Simulation summary

compound & symmetry & system & functional & remark & highest Γ-point phonon frequency [1/cm] & expt. \\
\hline
WCu$_{5}$ & R32 & - & EAM (force field) & without LO-TO splitting & 255 & - \\
ZrV$_{2}$B$_{6}$ & P6/mmm & - & PET-OMAD-S (machine-learned potential) & without LO-TO splitting & 977 & - \\
La2AgAuIn2Ga4 & C2 & - & DFT-PBEsol & without LO-TO splitting & 233 & - \\
Ti2S3 & R-3m & - & rVV10 & doubtful: it relaxed to a cell whose proportions differ from the given one's by over 8%; without LO-TO splitting & 346 & - \\
NbPt & P4/mmm & - & DFT-PBEsol & without LO-TO splitting & 191 & - \\
In$_{5}$Sn & Cmmm & - & DFT-PBEsol & without LO-TO splitting & 115 & - \\
Ga$_{4}$Al$_{2}$P$_{3}$As$_{3}$ & P-4m2 & under uniaxial strain of +1.5% in the [100] direction & DFT-PBEsol & without LO-TO splitting & 425 & - \\
PtRhB$_{2}$ & I-4m2 & at 1.5 GPa & DFT-PBEsol & without LO-TO splitting & 806 & - \\
rhombohedral Bi2Se3 & R-3m & -4.5% uniaxial strain along [0001], other dimensions held & GFN1-xTB (tight binding) & without LO-TO splitting & 211 & unstrained Bi2Se3 (R-3m): highest zone-centre phonon = 172.5 cm⁻¹ (Raman) \\
monoclinic Cu2SSc2SeTe2 & C2, no. 5 & - & DFT-PBEsol & without LO-TO splitting & 372 & - \\
Al3P2As & P3m1 & - & DFT-r2SCAN & without LO-TO splitting & 444 & - \\
WTe$_{2}$ & R3m & - & r2SCAN+rVV10 & without LO-TO splitting & 244 & - \\
Zn$_{3}$Sc$_{2}$Os & P4/mmm & - & SevenNet-0 (machine-learned potential) & without LO-TO splitting & 257 & - \\
Sr$_{4}$MgCdP$_{2}$As$_{2}$ & Pm & - & DFT-PBEsol & without LO-TO splitting & 324 & - \\
Sn$_{2}$Pb$_{3}$S$_{3}$Se$_{2}$ & R-3m & - & DFT-PBEsol & without LO-TO splitting & 223 & - \\
pyrite-type RuS$_{2}$ & Pa-3 & - & PET-OMAD-S (machine-learned potential) & without LO-TO splitting & 422 & - \\
SrHg2In2 & I4/mmm & on the lattice of SrHg2Al2 & HSE12s & without LO-TO splitting & 172 & - \\
B2 RuAl & Pm-3m & - & DFT-HSE06 & without LO-TO splitting & 317 & - \\
ZrTi$_{4}$MoN$_{6}$ & P3m1 & - & PET-OMAD-S (machine-learned potential) & without LO-TO splitting & 607 & - \\
NaCa$_{2}$AlS$_{4}$ & I-42m & - & DFT-HSE06 & doubtful: it relaxed to a cell whose proportions differ from the given one's by over 8%; without LO-TO splitting & 429 & - \\
irarsite (IrAsS) & P213 & - & DFT-r2SCAN & without LO-TO splitting & 393 & - \\
CsScS2 & P63/mmc & - & DFT-PBEsol & without LO-TO splitting & 356 & - \\
TiMoZn$_{4}$ & P4/mmm & - & MACE-MPA-0 (machine-learned potential) & doubtful: it relaxed to a cell whose proportions differ from the given one's by over 8%; without LO-TO splitting & 208 & - \\
MgZnGeO$_{4}$ & Imma & - & PET-OMat-S+D3(BJ) (machine-learned potential) & without LO-TO splitting & 686 & - \\